According to r2SCAN, WP (space group I41md) (remark: without LO-TO splitting) has a highest zone-center phonon frequency of 454 cm-1.

According to PBEsol, GaSb (space group I-4m2) (-0.75% uniaxial strain along [110]) (remark: without LO-TO splitting) has a highest zone-center phonon frequency of 151 cm-1. As measured, unstrained GaSb (zinc blende, F-43m) has a highest zone-centre phonon of 225.6 cm⁻¹ (Raman scattering).

According to PBEsol, InAlO3 (space group R3c) (+2.25% biaxial strain in the (0001) plane, other dimensions held) (remark: without LO-TO splitting) has a highest zone-center phonon frequency of 630 cm-1.

According to LDA, ScGa2AlSe6 (space group R3) (remark: without LO-TO splitting) has a highest zone-center phonon frequency of 295 cm-1.

At the PET-MAD-S 1.6 (machine-learned potential) level, InGa5Sb6 (space group Cm) (remark: without LO-TO splitting) shows a highest zone-center phonon frequency of 217 cm-1.

According to PET-OMAD-S+D3(BJ) (machine-learned potential), InGaSeTe (space group R3m) (+0.5% biaxial strain in the (0001) plane) (remark: without LO-TO splitting) has a highest zone-center phonon frequency of 249 cm-1.

At the MACE-MPA-0 (machine-learned potential) level, BiFeO2S (space group P4mm) (remark: not the ground state; without LO-TO splitting) shows a highest zone-center phonon frequency of 463 cm-1.

At the SevenNet-l3i5 (machine-learned potential) level, PtCdIn8 (space group C222) (remark: without LO-TO splitting) shows a highest zone-center phonon frequency of 128 cm-1.

At the SevenNet-0 (machine-learned potential) level, PbGeSe4 (space group Cmmm) (remark: without LO-TO splitting) shows a highest zone-center phonon frequency of 205 cm-1.

At the PET-OMat-S (machine-learned potential) level, TiWRu2N2 (space group P4mm) (remark: without LO-TO splitting) shows a highest zone-center phonon frequency of 636 cm-1.

At the PET-OMAD-S (machine-learned potential) level, Cd2ZnSeTe2 (space group P3m1) (remark: without LO-TO splitting) shows a highest zone-center phonon frequency of 216 cm-1.

According to PET-MAD-S 1.6 (machine-learned potential), Hf2ZrTiSi4 (space group Pm) (remark: without LO-TO splitting) has a highest zone-center phonon frequency of 418 cm-1.

At the PW91 level, Sn2PbSi (space group P-4m2) (remark: without LO-TO splitting) shows a highest zone-center phonon frequency of 289 cm-1.

At the PBE+D3(BJ) level, 1T-HfSe2 (+1.6% uniaxial strain along [11-20], other dimensions held) (remark: without LO-TO splitting) shows a highest zone-center phonon frequency of 215 cm-1.

At the PBEsol level, LiCaGa (space group P-6m2) (remark: without LO-TO splitting) shows a highest zone-center phonon frequency of 343 cm-1.

At the PET-OMat-S (machine-learned potential) level, a nanosheet of PtAsF (+3% uniaxial strain in its plane, at right angles to a shortest lattice vector, other dimensions held) (remark: without LO-TO splitting) shows a highest zone-center phonon frequency of 310 cm-1.

According to PBEsol, KLaZr2O6 (space group Amm2) (remark: without LO-TO splitting) has a highest zone-center phonon frequency of 749 cm-1.

According to PBE, Si5GeP8 (space group Pm) (remark: without LO-TO splitting) has a highest zone-center phonon frequency of 528 cm-1.

At the PET-OMAD-S (machine-learned potential) level, MgCu2SnSe4 (space group C2/m) (remark: doubtful: it relaxed to a cell whose proportions differ from the given one's by over 8%; without LO-TO splitting) shows a highest zone-center phonon frequency of 224 cm-1.

At the SevenNet-0 (machine-learned potential) level, Sn2ZrTiO6 (space group Fm-3m) (remark: without LO-TO splitting) shows a highest zone-center phonon frequency of 826 cm-1.

According to MACE-MPA-0 (machine-learned potential), TaTi2N3 (space group P-6m2) (remark: without LO-TO splitting) has a highest zone-center phonon frequency of 538 cm-1.

At the PBE+D3(BJ) level, WMo3S8 (space group P-6m2) (+1% biaxial strain in the (0001) plane) (remark: without LO-TO splitting) shows a highest zone-center phonon frequency of 464 cm-1.

At the GFN1-xTB (tight binding) level, wurtzite AlAs (remark: without LO-TO splitting) shows a highest zone-center phonon frequency of 343 cm-1. As measured, AlAs (zinc blende, F-43m) has a highest zone-centre phonon of 363 cm⁻¹ (Raman).

According to MACE-MPA-0 (machine-learned potential), Li2NbAsO6 (space group R3) (remark: without LO-TO splitting) has a highest zone-center phonon frequency of 689 cm-1.

At the PBEsol level, trigonal Te (+2.25% uniaxial strain along [1-100]) (remark: without LO-TO splitting) shows a highest zone-center phonon frequency of 127 cm-1. In experiments on unstrained Te (crystalline tellurium (helical chains), P3121), the highest zone-centre phonon is 144 cm⁻¹ (Raman spectroscopy).

According to SCAN, HfSnO4 (space group Cmmm) (remark: without LO-TO splitting) has a highest zone-center phonon frequency of 793 cm-1.

According to vdW-DF-cx, MgHgS2 (space group R3m) (-1.5% biaxial strain in the (0001) plane) (remark: without LO-TO splitting) has a highest zone-center phonon frequency of 347 cm-1.

According to MACE-MPA-0 (machine-learned potential), CuCd2Al (space group Pm) (remark: without LO-TO splitting) has a highest zone-center phonon frequency of 264 cm-1.

At the PBE level, LaH3 (space group Fm-3m) (-0.5% uniaxial strain along [110]) (remark: without LO-TO splitting) shows a highest zone-center phonon frequency of 940 cm-1.

At the GFN1-xTB (tight binding) level, InGaP2 (space group P3m1) (remark: without LO-TO splitting) shows a highest zone-center phonon frequency of 370 cm-1. In the lab, InGaP2 (alloy, F-43m) shows a highest zone-centre phonon of 372 cm⁻¹ (infrared transmission).

At the PBEsol level, ScB2AlN4 (space group P-42m) (remark: without LO-TO splitting) shows a highest zone-center phonon frequency of 865 cm-1.

According to PBEsol, rutile TiO2 (+0.5% biaxial strain in the (001) plane) (remark: without LO-TO splitting) has a highest zone-center phonon frequency of 787 cm-1. In experiments on unstrained TiO2 (rutile, P42/mnm), the highest zone-centre phonon is 826 cm⁻¹ (single crystal, B2g mode).